DFT results

Task: estimate the SevenNet-l3i5 (machine-learned potential) result for Zn4Se2TeS (Pm) (1 + 1 superlattice).
Answer: compression modulus 55 GPa

Task: estimate the PBE+D3(BJ) result for a 2D sheet of ordered GaTe$_{0.5}$Se$_{0.5}$ (parallel bilayer, Te-on-Se stacking).
Answer: a 3.929 Å, mean nearest-neighbor separation 2.518 Å, geometric thickness (center to center of the outermost atoms) 13.78 Å and vertical separation of the two layer centers 8.861 Å

Task: estimate the LDA result for monoclinic Ge2 S1 Se1 Sn2 Te2 (Pm) (2/2 superlattice).
Answer: mean atomic volume 25.6 A^3/atom

Q: What does PBE+D2 give for a 2D sheet of molybdenum diselenide (MoSe$_2$)?
A: The ionization energy is 5.31 eV.

Q: What does GGA-PBE give for Cd2ZnHgS2Se2 (Pm) (2 + 2 superlattice)?
A: The density is 5.609 g/cm³, the mean nearest-neighbor separation is 2.523 Å, the a is 8.433 Å, the unit-cell parameter b is 4.191 Å, the c lattice constant is 11.94 Å and the ∠(a, c) of the conventional cell is 90.34 deg.

Task: estimate the GGA-PBEsol result for In2AlAs2Sb (P3m1).
Answer: mean atomic volume 28.5 A^3/atom

Task: estimate the GGA-PBEsol result for CoPtNi$_2$Cu$_2$ (P3m1, no. 156) ((2+2) SL).
Answer: D(E) averaged from about 0.4 eV below to about 0.4 eV above E$_F$ 1.076 states/eV per atom, spin polarisation of the electronic states near the Fermi level -54.25 % and max. atomic spin moment m$_s$ 1.666 μB

Q: What does HSE give for a 2D sheet of Zn$_2$PBr (2L, θ = 180°, Br atop Zn) (remark: doubtful)?
A: The ionization energy is 4.51 eV.

Q: What does HSE03 give for wolframite-type scandium niobate (P2/c, no. 13)?
A: The theoretical bandgap energy is 4.97 eV.
Experimentally, it has a band gap of 4.8 eV (monoclinic wolframite-type, powder, UV-vis diffuse reflectance).

Task: estimate the r²SCAN result for L12 NbCo3 (Pm-3m).
Answer: mean atomic volume 11.7 A^3/atom

Q: What does GGA-PBEsol give for FeCoNi (P3m1, no. 156)?
A: The a is 2.457 Å, the c lattice constant is 6.097 Å, the density is 9.036 g/cm³, the mean nearest-neighbor separation is 2.457 Å and the mean bond length at the Ni site for 12-fold coordination is 2.464 Å.

Task: estimate the rev-vdW-DF2 result for a sheet of WTe2.
Answer: a 3.546 Å, mean nearest-neighbor separation 2.741 Å and geometric thickness (center to center of the outermost atoms) 3.644 Å

Task: estimate the GGA-PBE result for TaNbS$_2$F$_4$ (P4/mmm, no. 123) ((1+1) SL).
Answer: D(E) averaged from about 0.4 eV below to about 0.4 eV above E$_F$ 0.451 states/eV per atom

Task: estimate the PBE+D3(BJ) result for a 2D sheet of NbNBr (parallel bilayer, Br-on-N stacking).
Answer: theoretical bandgap energy 0.00 eV

Q: What does GGA-PBE give for MgZnSi$_2$O$_6$ (Cm, no. 8) ((1+1) SL)?
A: The mean atomic volume is 9.8 A^3/atom.

Task: estimate the GGA-PBEsol result for Pb2HfTiN4 (Cm) (1 + 1 superlattice).
Answer: mean atomic volume 16.6 A^3/atom

Task: estimate the HSE03 result for a 2D sheet of S1 Sb2 Se1 Te1 (bilayer, parallel stacking, Te over Sb) (remark: doubtful).
Answer: ionization energy 6.01 eV

Q: What does PET-OMat-S (machine-learned potential) give for AgAuNi$_2$Pd$_2$Sn$_2$ (P3m1, no. 156) ((1+1) SL)?
A: The elastic stiffness constant C$_{44}$ is 21.18 GPa.

Q: What does GGA-PBEsol give for hafnium nitride (HfN) (P6$_3$/mmc, no. 194)?
A: The D(E) averaged from about 0.4 eV below to about 0.4 eV above E$_F$ is 0.259 states/eV per atom.

Q: What does PET-OMAD-S (machine-learned potential) give for Na$_2$Sb$_2$S$_3$Se (Imm2, no. 44)?
A: The highest Γ-point phonon frequency of the simulation cell is 259.1 cm⁻¹.

Task: estimate the r²SCAN result for HfZrCN (P3m1, no. 156) ((1+1) SL) (remark: doubtful: it includes the strain energy of another functional's geometry).
Answer: heat of formation -1.42 eV atom⁻¹

Q: What does rigid-ion Morse (force field) give for ordered Si$_{0.5}$Ge$_{0.5}$O$_2$ (Pmma, no. 51) ((2+2) SL)?
A: The mean atomic volume is 18.9 A^3/atom.

Q: What does GGA-PBE give for Mn$_2$CuCoSnGe (P3m1, no. 156) ((2+2) SL)?
A: The D(E) averaged from about 0.4 eV below to about 0.4 eV above E$_F$ is 0.674 states/eV per atom, the spin polarisation of the electronic states near the Fermi level is -24.78 % and the max. atomic spin moment m$_s$ is 3.336 μB.

Q: What does HSE06@PBE give for α-tin monosulfide (Pnma, no. 62)?
A: The theoretical bandgap energy is 1.24 eV.
Experimentally, SnS (Pnma) has a band gap of 1.1 eV (herzenbergite, indirect).